First-principles data

LaBa<sub>3</sub>O<sub>4</sub> (010) (#12), 5.7 Å thick layer by r2SCAN => density of states within about 0.2 eV of the Fermi level 0.261 states/eV per atom
SbGaTe<sub>3</sub> (#11), nanosheet, 2-layer slab by r2SCAN => electron affinity 4.51 eV
Cu<sub>2</sub>RhTa (#119), neutral Rh-on-Cu antisite defect (Rh<sub>Cu</sub>) (site 1 of 2), 36-atom cell, chemical potentials of the pure elements by r2SCAN+SOC => formation energy -1.12 eV
AgSr<sub>2</sub> (001) (#62), 11.1 Å thick layer by HISS => density of states within about 0.2 eV of the Fermi level 0.584 states/eV per atom
Mn2Al3Si2 (Cm), (010) surface, 7.5 Å film by PBEsol => magnetic moment 0.22 μB/atom
IrLi<sub>5</sub>O<sub>4</sub> (#12), neutral H at an interstitial site (H<sub>i</sub>), cell size N<sub>atoms</sub> = 30 by PBEsol => density of states within about 0.4 eV of the Fermi level 0.299 states/eV per atom, spin polarisation near the Fermi level -65.52 %, net spin moment of the cell 5 μB, largest spin moment on one atom 1.285 μB
ZnLaSi (11-20) (#187), 16.7 Å thick layer by AM05 => work function 2.94 eV
Hf<sub>5</sub>S<sub>3</sub>Se<sub>5</sub>Te<sub>2</sub> (#156), neutral Se self-interstitial (Se<sub>i</sub>), cell size N<sub>atoms</sub> = 45 by OFR2 => density of states within about 0.4 eV of the Fermi level 0.256 states/eV per atom
Al<sub>8</sub>Pd<sub>4</sub>FeMn (#10) by PET-OMat-S (machine-learned potential) => shear modulus (Hill average) 57.59 GPa, Young's modulus (Hill average) 150.7 GPa, highest zone-centre vibration of the computed cell 337.2 cm⁻¹, energy of mixing from MnPd2Al4 and FePd2Al4 in the R-3m structure 1.126 meV/atom, Poisson's ratio (Hill average) 0.308, longitudinal speed of sound in a polycrystal 5.921 km/s
RuMo<sub>2</sub>Ti<sub>2</sub> (#139), substitutional Mg impurity at the Ti site (Mg<sub>Ti</sub>), 1/10 substitution by HSE06 => substitution energy 2.13 eV
SnSSe (#15) by rVV10 => electron effective mass 0.31 m_e
Sn<sub>3</sub>GaRh<sub>4</sub>La<sub>2</sub> (#115), neutral Rh vacancy (V<sub>Rh</sub>) (site 2 of 3), cell size N<sub>atoms</sub> = 30 by r2SCAN => density of states within about 0.4 eV of the Fermi level 0.615 states/eV per atom
In3GaP4 (I-42m) by SOGGA11-X => calculated widest gap near the Fermi level 3.280 eV, calculated gap between filled and empty levels 3.280 eV [experiment: In0.75Ga0.25P (P63mc): band gap 1.6 eV (nanostructure, 10 K, photoluminescence assigned to band-to-band emission)]
Fe3N2 (Pnma), (100) surface, 5.7 Å film by HSE06 (remark: doubtful: it includes the strain energy of another functional's geometry) => surface energy 1.51 J/m2
BaAsF (Cmcm), (001) surface, 6.5 Å film by vdW-DF (remark: doubtful: the gap is so narrow that the bands may be crossed or inverted) => calculated band gap 0.10 eV
Mg3WRh4 (I4/mmm), (100) surface, 8.7 Å film by r2SCAN+D3(BJ)-ATM => work function 4.41 eV